Task: estimate the r²SCAN+rVV10 result for ZrTiRu4Sn2 [No. 123].
Answer: volume 16 Å³ per atom

Q: What does DFT-r2SCAN give for Hf2InP [P63/mmc]?
A: The volume is 21 Å³ per atom.

Task: estimate the DFT-r2SCAN result for Ca4Tm9H4O8F15 [P63mc].
Answer: volume 12 Å³ per atom

Q: What does DFT-PBEsol give for Os8Al4Ge3Si6 [No. 9]?
A: The volume is 14 Å³ per atom.

Q: What does DFT-r2SCAN give for Al2Si3C2 [No. 74]?
A: The volume is 14 Å³ per atom.

Q: What does DFT-r2SCAN give for MgOs2O6 [No. 136]?
A: The volume is 11 Å³ per atom.

Task: estimate the DFT-HSE06 result for PbTh7O16 [Fm-3m].
Answer: volume 14 Å³ per atom

Q: What does r²SCAN+rVV10 give for Mg2GaWO(OH)5Se2 [No. 6]?
A: The volume is 11 Å³ per atom.

Task: estimate the r²SCAN+U result for TiTaO4 [No. 109].
Answer: volume 11 Å³ per atom

Q: What does DFT-r2SCAN give for TaOBr3 [P21/m]?
A: The volume is 31 Å³ per atom.

Task: estimate the DFT-r2SCAN result for Ru4ZnSi3 [No. 123].
Answer: volume 12 Å³ per atom

Task: estimate the r²SCAN+rVV10 result for hexagonal GeSb4Te7 [P-3m1].
Answer: volume 32 Å³ per atom

Q: What does r²SCAN+rVV10 give for Si3B4O12 [No. 1]?
A: The volume is 12 Å³ per atom.

Q: What does r²SCAN+rVV10 give for Cs3As6P [No. 76]?
A: The volume is 37 Å³ per atom.

Q: What does r²SCAN+U give for CaYCrTcO6 [P21]?
A: The volume is 11 Å³ per atom.

Task: estimate the DFT-r2SCAN result for Y2CF2 [No. 186].
Answer: volume 15 Å³ per atom

Q: What does r²SCAN+rVV10 give for MgZn2As2 [No. 164]?
A: The volume is 19 Å³ per atom.

Q: What does DFT-r2SCAN give for Be2Si3C4 [No. 115]?
A: The volume is 9 Å³ per atom.

Q: What does DFT-r2SCAN give for LuTaP2 [No. 194]?
A: The volume is 18 Å³ per atom.

Task: estimate the r²SCAN+rVV10 result for BaPbV2O7 [No. 4].
Answer: volume 15 Å³ per atom

Q: What does DFT-r2SCAN give for KNa3Ba4Mg4Ga4Se16 [No. 5]?
A: The volume is 28 Å³ per atom.

When CuO (C2/c) is measured, the volume is 9.85 Å³/atom (diffraction).
Task: estimate the r²SCAN+U result for CuO [No. 14].
Answer: volume 10 Å³ per atom

Q: What does r²SCAN+rVV10 give for GaAlSi2As2 [No. 186]?
A: The volume is 22 Å³ per atom.

Task: estimate the r²SCAN+rVV10 result for K2InGaSn4 [No. 19].
Answer: volume 30 Å³ per atom

Experiment gives ZrAs (P63/mmc) a volume of 20.16 Å³/atom (diffraction).
Task: estimate the r²SCAN+rVV10 result for ZrAs [No. 225].
Answer: volume 20 Å³ per atom

Task: estimate the DFT-r2SCAN result for Cs4GaAlBi4 [No. 62].
Answer: volume 46 Å³ per atom

Task: estimate the DFT-PBEsol result for Tc4GeSi [P4/mmm].
Answer: volume 13 Å³ per atom

Q: What does r²SCAN+rVV10 give for La3Al2O7 [No. 139]?
A: The volume is 12 Å³ per atom.

Task: estimate the DFT-r2SCAN result for MgZnAsI [No. 156].
Answer: volume 25 Å³ per atom

Q: What does DFT-r2SCAN give for Li2YScC2 [No. 216]?
A: The volume is 14 Å³ per atom.

As measured, SrZnO2 (Pnma) has a volume of 13.90 Å³/atom (diffraction).
Q: What does DFT-r2SCAN give for SrZnO2 [No. 62]?
A: The volume is 14 Å³ per atom.

Task: estimate the DFT-HSE06 result for CuGaGe2Te6 [No. 21].
Answer: volume 31 Å³ per atom